First-principles data

GaCuY$_2$ in Fm$\bar{3}$m, (1 1 0) face, 9.9 Å thick film; HSE06 (remark: doubtful); average DOS within approximately ±0.2 eV of the Fermi level 0.527 states/eV per atom
Al$_3$GaIn$_2$N$_6$ in Pm, neutral indium vacancy defect (site 2 of 2), simulation box of 24 atoms; HSE06; computed occupied-unoccupied gap 0.757 eV; total magnetic moment per cell 3 μB; maximum spin magnetic moment on a single atom 0.577 μB
CuAl3 in R-3m, (11-20) surface, 4.2 Å film; MACE-MPA-0 (machine-learned potential); surface energy σ 1.00 J m⁻²
TaVMo6 in P4/mmm; r2SCAN; cell parameter a 4.448 Å; cell parameter along the c axis 6.299 Å
InCuCoSb in Pmn2$_1$; r2SCAN; average DOS within approximately ±0.4 eV of the Fermi level 0.489 states/eV per atom; Voigt–Reuss–Hill shear modulus 47.92 GPa; Hill-averaged Young's modulus 126.0 GPa; Hill-averaged Poisson ratio 0.314; longitudinal wave velocity of the polycrystalline aggregate 4.441 km s⁻¹; polycrystalline shear wave velocity 2.311 km s⁻¹
Ga$_2$ZnAg$_4$Ca in R$\bar{3}$m; PET-OMAD-S (machine-learned potential); volume per atom 18.3 Å3/atom
In$_2$Zn$_5$TeSe$_7$ in Cm; PBEsol; CBM effective mass 0.09 m₀
ordered Hf$_{1.5}$Zr$_{1.5}$Co$_2$Si$_3$ in Amm2; r2SCAN; average DOS within approximately ±0.4 eV of the Fermi level 0.696 states/eV per atom
rock salt HgTe; r2SCAN; bulk modulus K 54 GPa [experiment: HgTe (F-43m): bulk modulus 42.2 GPa (quoted from Landolt-Börnstein)]
Pt$_2$HfMgSbAs in Fdd2; mBEEF (remark: doubtful: it includes the strain energy of another functional's geometry); formation energy referenced to the I$\bar{4}$2d phases of MgHfPt$_2$Sb$_2$ and MgHfPt$_2$As$_2$ 16.87 meV per atom
Sn$_2$Pb$_3$Se$_4$Te in R3m, (11$\bar{2}$0) face, 6.5 Å thick film; PBEsol; E$_{vac}$ − E$_{VBM}$ 4.40 eV
NiMnF$_6$ in R$\bar{3}$, (11$\bar{2}$0) face, 4.9 Å thick film; HISS; maximum spin magnetic moment on a single atom 3.336 μB
BiSbSe$_2$Te in P2$_1$/m, 2D sheet, 2-layer slab; TM; computed E$_g$ 0.80 eV [experiment: bulk BiSbSe2Te (alloy, R-3m): band gap 0.16 eV (300 K, onset of infrared transmittance)]
Cs$_2$AsF$_5$ in I4mm; SevenNet-0+D3(BJ) (machine-learned potential); lowest Γ-point phonon frequency excluding acoustic modes (imaginary reported as negative) 49.96 1/cm
B$_2$NP in Pmc2$_1$, (1 1 0) face, 5.0 Å thick film; HSE12 (remark: doubtful: it includes the strain energy of another functional's geometry); surface energy σ -0.24 J m⁻²
Au$_4$Nb in I4/mmm; PBEsol; heat of formation -0.11 eV atom⁻¹
AlIn$_2$As$_3$ in P6$_3$mc, zinc-for-indium substitution (site 1 of 2), 1-in-16 replacement; r2SCAN; computed maximum bandgap in the neighbourhood of the Fermi energy 0.683 eV; computed occupied-unoccupied gap 0.000 eV
Al$_4$Co$_5$Mn in P4/mmm, neutral cobalt vacancy defect (site 1 of 3), simulation box of 40 atoms; r²SCAN+rVV10; average DOS within approximately ±0.4 eV of the Fermi level 0.430 states/eV per atom; spin polarization ratio near the Fermi energy 24.37 %; total magnetic moment per cell 19.88 μB; maximum spin magnetic moment on a single atom 3.178 μB
Co$_3$Ti$_2$Y in P4/mmm, scandium-for-titanium substitution, 1-in-8 replacement; PET-OMat-S (machine-learned potential); energy of substitution 0.27 eV
RhK$_2$Rb$_2$O$_4$ in C2/m, chromium-for-rhodium substitution, 1-in-4 replacement; HSE06; computed occupied-unoccupied gap 1.195 eV; total magnetic moment per cell 9 μB; maximum spin magnetic moment on a single atom 1.533 μB
vacancy-ordered double perovskite TiRb$_2$Br$_6$, neutral rubidium vacancy defect, simulation box of 36 atoms; vdW-DF-cx (remark: doubtful); total magnetic moment per cell 0.001 μB; maximum spin magnetic moment on a single atom 0.000 μB
Cu$_2$NiCo$_2$ in R$\bar{3}$m, (10$\bar{1}$1) face, 6.4 Å thick film; r2SCAN; surface energy σ 2.25 J m⁻²
Zn$_2$MgSSe$_2$ in I$\bar{4}$m2, neutral selenium vacancy defect, simulation box of 54 atoms; DD-r²SCANH; computed maximum bandgap in the neighbourhood of the Fermi energy 2.539 eV; computed occupied-unoccupied gap 2.539 eV
CuNiLi$_2$O$_4$ in P2/m; HSE06; average DOS within approximately ±0.4 eV of the Fermi level 0.113 states/eV per atom
Na$_3$Sr$_2$CaSb$_2$Bi in Amm2, (0 1 0) face, 7.0 Å thick film; PBEsol; mean distance to the closest neighbouring atom 3.076 Å; z$_{max}$ − z$_{min}$ of the slab's atomic positions 5.555 Å; shortest interatomic distance 2.989 Å
WZrN$_2$ in P$\bar{6}$m2; PBEsol (remark: doubtful); average DOS within approximately ±0.4 eV of the Fermi level 0.379 states/eV per atom
MgNi6In5 in C2/m, (100) surface, 19.6 Å film; HSE06; work function 4.57 eV
SrRbSb in P4/nmm, (1 0 0) face, 8.4 Å thick film; LDA; E$_{vac}$ − E$_{CBM}$ 2.96 eV
ordered LaLuTeSe$_{0.5}$S$_{0.5}$ in P2/m; r2SCAN; average DOS within approximately ±0.4 eV of the Fermi level 0.429 states/eV per atom; Voigt–Reuss–Hill shear modulus 30.86 GPa; Hill-averaged Young's modulus 80.64 GPa; formation energy referenced to the P2/m phases of La$_4$Te$_2$SeS and Lu$_4$Te$_2$SeS 77.13 meV per atom; Hill-averaged Poisson ratio 0.306; longitudinal wave velocity of the polycrystalline aggregate 3.838 km s⁻¹
CdHgSeTe in Pmc21, (110) surface, 7.7 Å film; BEEF-vdW; E$_{vac}$ − E$_{CBM}$ 4.52 eV
AlGaNP in Pmc2$_1$, (1 1 0) face, 15.2 Å thick film; HSE06; E$_{vac}$ − E$_{VBM}$ 5.66 eV
GaAl$_5$NP$_3$As$_2$ in Pm; PET-MAD-S 1.6 (machine-learned potential); longitudinal wave velocity of the polycrystalline aggregate 6.741 km s⁻¹; polycrystalline shear wave velocity 3.899 km s⁻¹; Debye temperature from elastic constants 480.6 K